First-principles data

crystal; symmetry; system; functional; remark; result; experimental value
ordered Ti3Ga0.5Al0.5C; P4/mmm, No. 123; on the lattice of Sc6GaAlC2; r²SCAN; -; density of states within about 0.2 eV of the Fermi level 0.793 states/eV per atom; -
Hf3W3Ga2; R32, No. 155; +1% biaxial strain in the (0001) plane; PBE; -; volume 18 Å³ per atom; -
ScGe2SbS5; -; nanosheet, +2% uniaxial strain along a shortest lattice vector; HSE06; -; calculated smallest direct gap 1.179 eV; -
ordered In0.25Ga0.75P0.75Sb0.25; Pmm2, No. 25; +1.2% uniaxial strain along [100]; GFN1-xTB (tight binding); -; volume 24 Å³ per atom; -
MoSe2; -; nanosheet, -2.4% uniaxial strain in its plane, at right angles to a shortest lattice vector; PBEsol; -; electron affinity 3.8 eV; -
ordered YIn0.5Ga0.5S3; P-6m2, No. 187; -; LDA; -; calculated band gap 0.3 eV; -
ordered Mg0.5Zn0.5Se; R3m, No. 160; at 4.5 GPa; PBEsol; without LO-TO splitting; highest zone-center phonon 328 cm⁻¹; -
ordered Ga0.75Al0.25Sb; Cm, No. 8; -1.2% biaxial strain in the (001) plane; PBEsol+D3(BJ); -; "energy relative to the unstrained cell 2.584 meV/atom; mean in-plane stress, positive in tension -1.245 GPa"; -
PbSiCSn; R3m, No. 160; -; PBE; -; density of states within about 0.2 eV of the Fermi level 0.278 states/eV per atom; -
SnWO5; Pmn2_1, No. 31; at 9 GPa; PBE; -; volume 14 Å³ per atom; -
PtAu; P4/mmm, No. 123; -0.5% biaxial strain in the (110) plane; PET-OMAD-S (machine-learned potential); -; lowest optical phonon at the zone centre (negative if imaginary) 105.8 cm⁻¹; -
HfSnSe4; -; nanosheet, +1% uniaxial strain along a shortest lattice vector; PBE; doubtful; energy relative to the unstrained cell 0.944 meV/atom; -
LuScTa2Se8; Cm, No. 8; +3% biaxial strain in the (010) plane, other dimensions held; MACE-MPA-0+D3(BJ) (machine-learned potential); -; "energy relative to the unstrained cell 7.970 meV/atom; mean in-plane stress, positive in tension 1.712 GPa"; -
Ir2Sb; Fm-3m, No. 225; -; PBEsol; -; elastic Debye temperature 269.4 K; -
W2NbVS8; Pmm2; -; rSCAN; doubtful: it includes the strain energy of another functional's geometry; formation energy -1.0 eV per atom; -
MoSi2; P6_222, No. 180; on the lattice of CrSi2; SevenNet-l3i5 (machine-learned potential); -; lowest optical phonon at the zone centre (negative if imaginary) 105.5 cm⁻¹; -
NiSi2; I4/mcm, No. 140; +2.4% biaxial strain in the (001) plane, other dimensions held; r²SCAN; -; "density of states within about 0.2 eV of the Fermi level 0.291 states/eV per atom; energy relative to the unstrained cell 18.17 meV/atom; mean in-plane stress, positive in tension 9.360 GPa"; -
CrVO4; I4_1md, No. 109; +2.25% shear strain between [100] and [001]; PBE; -; "largest spin moment on one atom 2.485 μB; energy relative to the unstrained cell -0.968 meV/atom; shear stress 1.418 GPa"; unstrained CrVO4 (CrVO4 type, Cmcm): ordered moment 2.1 μB (for Cr, neutron diffraction)
Ta3AlC2 MAX phase; -; -; PBE; -; "lattice constant a 3.101 Å; lattice constant c 19.28 Å; density 12.28 g/cm³; mean distance to the nearest neighbour 2.310 Å; shortest distance from Ta to its first shell of neighbours 2.193 Å; longest distance from Ta to its first shell of neighbours 2.223 Å"; a = 3.09, c = 19.135 Å (293 K, diffraction), density 12.2 g/cm³ (theoretical density from lattice parameters)
Cr2PtO5; Cmcm, No. 63; -; PBE+U; -; volume 12 Å³ per atom; -
CaSnF6; R-3, No. 148; -; CHGNet 0.3.0 (machine-learned potential); -; volume 19 Å³ per atom; -
Sr4MnOsO8; Cmmm; -; PBE+U; -; magnetic moment 0.1 μB per atom; -
WTiO4; Cmmm, No. 65; -; PBE; -; "lattice constant a 6.684 Å; lattice constant b 6.924 Å; lattice constant c 2.876 Å; density 7.378 g/cm³; mean distance to the nearest neighbour 1.992 Å; shortest distance from W to its first shell of neighbours 1.974 Å"; -
Sr2TiSnO6; I4/m; at 2.5 GPa; HSE06; -; calculated smallest direct gap 4.860 eV; -